{"compound": "Ti4CuGa5", "space_group": "P4/m, tetragonal", "system": "(110) surface plane, 17.5-Å-thick slab", "method": "MS0", "mean density of states in a window of roughly ±0.2 eV centred on E_F [states/eV per atom]": 0.647}
{"compound": "Y2Pd3AgAl4", "space_group": "P-4m2, tetragonal", "method": "HSE06 hybrid DFT", "mean density of states in a window of roughly ±0.4 eV centred on E_F [states/eV per atom]": 0.492}
{"compound": "Al5B2P2As5", "space_group": "R3m", "method": "PBE0@PBE", "calculated largest spacing between adjacent energy levels near the Fermi level [eV]": 1.790, "calculated energy gap between occupied and unoccupied states [eV]": 1.790}
{"compound": "MgY2Cu2", "space_group": "P4/mbm, tetragonal", "system": "neutral yttrium interstitial, 30-atom supercell, referenced to the pure elements", "method": "r2SCAN+D3(BJ)-ATM", "remark": "doubtful", "E_form [eV]": 1.86}
{"compound": "ordered Ga0.25Al0.75P", "space_group": "Amm2, orthorhombic", "method": "TPSS", "calculated largest spacing between adjacent energy levels near the Fermi level [eV]": 1.644, "calculated energy gap between occupied and unoccupied states [eV]": 1.644}
{"compound": "Nb3TeCl7", "system": "two-dimensional crystal", "method": "HSE12", "remark": "doubtful", "IP [eV]": 6.26}
{"compound": "LaYBi", "space_group": "P4/nmm, tetragonal", "system": "(100) surface plane, 11.5-Å-thick slab", "method": "r2SCAN+SOC", "work function [eV]": 3.15}
{"compound": "Ir8Rh", "system": "(100) film, about 8 Å thick ({110} on the underlying cubic axes), with Ni for the outermost Ir", "method": "HSE06 hybrid DFT", "remark": "doubtful", "work function [eV]": 4.33}
{"compound": "Y8Sb3PTe4", "space_group": "R-3m, rhombohedral", "system": "neutral yttrium-site vacancy (next to 1 P, 2 Sb and 3 Te), supercell of 32 atoms", "method": "r2SCAN+SOC", "mean density of states in a window of roughly ±0.4 eV centred on E_F [states/eV per atom]": 0.320}
{"compound": "CaNbBi2O8", "space_group": "Cmmm", "system": "(100) surface, 10.4 Å film", "method": "HSE06 hybrid DFT", "remark": "doubtful: it includes the strain energy of another functional's geometry", "E_surf [J m-2]": 0.55}
{"compound": "barium diselenite", "space_group": "C2/c, monoclinic", "system": "two-dimensional crystal, 2 layers thick", "method": "rVV10", "cleaving energy [J m-2]": 0.44}
{"compound": "NbPdSi", "space_group": "Pnma, orthorhombic", "method": "HISS", "mean density of states in a window of roughly ±0.4 eV centred on E_F [states/eV per atom]": 0.403}
{"compound": "strontium disulfide", "space_group": "C2/c, monoclinic", "system": "neutral strontium-site vacancy, supercell of 24 atoms", "method": "DFT-LDA", "calculated largest spacing between adjacent energy levels near the Fermi level [eV]": 1.249, "calculated energy gap between occupied and unoccupied states [eV]": 0.000, "lab value": "SrS2 (C2/c): band gap 2.47 eV (nanostructure, diffuse reflectance)"}
{"compound": "AgCu5Zn4", "space_group": "P4/mmm", "system": "(101) surface, 5.7 Å film", "method": "HSE06 hybrid DFT", "remark": "doubtful: the k-mesh, or the interpolation on it, may be too coarse", "mean density of states in a window of roughly ±0.2 eV centred on E_F [states/eV per atom]": 0.206}
{"compound": "MoSi2O6", "space_group": "C2/c, monoclinic", "method": "r2SCAN meta-GGA", "E_form [eV per atom]": -2.58}
{"compound": "GeGaSbSe", "space_group": "P3m1", "method": "optB86b-vdW", "remark": "doubtful: it relaxed to a cell whose proportions differ from the given one's by over 8%", "average electron effective mass [m0]": 0.17}
{"compound": "Ni2Cu", "space_group": "C2/c, monoclinic", "system": "(001) surface plane, 10.1-Å-thick slab", "method": "HSEsol", "remark": "doubtful: the cells may be in different spin or electronic states, so their differences needn't come from the stated change", "work function [eV]": 4.42}
{"compound": "lithium metasilicate", "space_group": "Cmc21, orthorhombic", "system": "neutral oxygen-site vacancy (4-fold site), 36-atom supercell, referenced to the pure elements", "method": "DFT (PBEsol)", "E_form [eV]": 5.72}
{"compound": "ordered Mg0.125Cd0.875Te", "space_group": "R3m, rhombohedral", "system": "selenium replacing tellurium (site 2 of 8), sublattice concentration 1/24", "method": "DFT (PBEsol)", "remark": "doubtful: it relaxed to a cell whose proportions differ from the given one's by over 8%", "energy of substitution [eV]": -0.30}
{"compound": "HfZr2NbZn8", "space_group": "Cm, monoclinic", "system": "neutral zirconium-site vacancy (next to 1 Hf, 12 Zn and 3 Zr), supercell of 36 atoms", "method": "vdW-DF3-opt2", "mean density of states in a window of roughly ±0.4 eV centred on E_F [states/eV per atom]": 0.815}
{"compound": "CaLa2Bi9", "space_group": "P4/mmm, tetragonal", "system": "neutral bismuth-site vacancy (site 1 of 4), 24-atom supercell, referenced to the pure elements", "method": "r2SCAN meta-GGA", "E_form [eV]": 0.23}
{"compound": "fluorite-type PtSn2", "space_group": "Fm-3m", "system": "Nb substituting for Pt, 1 in 8", "method": "r2SCAN+SOC", "mean density of states in a window of roughly ±0.4 eV centred on E_F [states/eV per atom]": 0.412}
{"compound": "Cd2Hg2ZnS5", "space_group": "F222", "system": "Li substituting for Hg, 1 in 6", "method": "r2SCAN meta-GGA", "unit cell dimension a [Å]": 5.719, "cell parameter along the b axis [Å]": 5.704, "unit cell dimension c [Å]": 29.30, "mean distance between the dopant and its 4 nearest neighbours [Å]": 2.424, "relative change in volume per atom [%]": -1.859}
{"compound": "ordered Sn0.2Ge0.2Si0.6", "space_group": "R-3m, rhombohedral", "system": "bismuth replacing tin, sublattice concentration 1/6", "method": "DFT-LDA", "remark": "doubtful: it includes the strain energy of another functional's geometry", "energy of substitution [eV]": 1.10}